Simulation summary

Q: What does PET-OMat-S (machine-learned potential) give for the mercury indium sulfide HgIn2S4 (space group I-4, no. 82)?
A: The shear modulus (Hill average) is 15.56 GPa, the Young's modulus (Hill average) is 39.20 GPa, the elastic constant C11 is 38.04 GPa, the elastic constant C12 is 20.32 GPa, the elastic constant C13 is 21.80 GPa and the elastic constant C33 is 41.38 GPa.

Task: estimate the PET-OMAD-S+D3(BJ) (machine-learned potential) result for the indium gallium aluminum telluride InGa5Al2Te8 (space group P3m1, no. 156).
Answer: lowest optical phonon at the zone centre (negative if imaginary) 14.62 cm⁻¹

Task: estimate the DFT (r2SCAN) result for Co3Ni4Cu3 intermetallic (space group P3m1, no. 156) (biaxially strained by +2% in the (0001) plane).
Answer: density of states within about 0.2 eV of the Fermi level 0.777 states/eV per atom, largest spin moment on one atom 2.031 μB, energy relative to the unstrained cell 11.69 meV/atom and mean in-plane stress, positive in tension 7.963 GPa

Q: What does PBE+D3(BJ) give for AuO4I (space group I-42m, no. 121)?
A: The density is 6.690 g/cm³.

Q: What does SCAN give for SrCo2O3 (space group Cmmm) (no spin)?
A: The density of states within about 0.4 eV of the Fermi level is 0.736 states/eV per atom.

Task: estimate the DFT (PBEsol) result for the lanthanum silver antimonide LaAgSb2 (space group P4/nmm, no. 129).
Answer: volume 25.5 Å³/atom

Q: What does DFT (r2SCAN) give for wurtzite LiCl (remark: without LO-TO splitting)?
A: The top optical phonon is 378 cm-1.
As measured, LiCl (Fm-3m) has a highest zone-centre phonon of 201 cm⁻¹ (film, far-infrared transmission).

Task: estimate the Stillinger-Weber (force field) result for Zn6Cd2S7Se (space group P3m1, no. 156) (biaxially strained by -0.8% in the (0001) plane).
Answer: energy relative to the unstrained cell 1.177 meV/atom and mean in-plane stress, positive in tension -1.097 GPa

Task: estimate the SevenNet-l3i5 (machine-learned potential) result for the zinc tungsten oxide Zn4WO7 (space group F-43m, no. 216) (biaxially strained by +2% in the (111) plane).
Answer: volume 13.9 Å³/atom

Task: estimate the optB88-vdW result for the silver copper technetium chloride AgCuTcCl6 (space group R3, no. 146).
Answer: volume 22.0 Å³/atom

Task: estimate the GFN1-xTB (tight binding) result for WMo3Se8 (space group Pmm2) (remark: doubtful: it relaxed to a cell whose proportions differ from the given one's by over 8%).
Answer: volume 19.7 Å³/atom

Task: estimate the DFT (PBE) result for alpha-NaS ([11-20] axis strained uniaxially by +2%).
Answer: mean electron mass 0.36 m_e

Q: What does HSE06@PBE give for 8H-ZnS (biaxially strained by +1.6% in the (0001) plane)?
A: The theoretical band gap is 3.14 eV.
Experimentally, unstrained ZnS (8H, P63mc) has a band gap of 3.83 eV.

Task: estimate the PET-OMat-S (machine-learned potential) result for the titanium niobium oxide TiNbO4 (space group P-4m2, no. 115) (under 5 GPa).
Answer: volume 10.3 Å³/atom

Task: estimate the DFT (r2SCAN) result for the copper scandium aluminum oxide Cu2ScAlO4 (space group C2/m, no. 12) ([010] axis strained uniaxially by -0.5%).
Answer: lattice constant a 11.47 Å, lattice constant b 3.015 Å, lattice constant c 5.307 Å, density 4.814 g/cm³, mean distance to the nearest neighbour 1.882 Å and shortest distance from Cu to its first shell of neighbours 1.845 Å

Q: What does PBE+D3(BJ) give for WMoSe4 (space group P-6m2) (+2.4% biaxial strain in the (0001) plane, other dimensions held)?
A: The energy relative to the unstrained cell is 15.31 meV/atom and the mean in-plane stress, positive in tension is 5.041 GPa.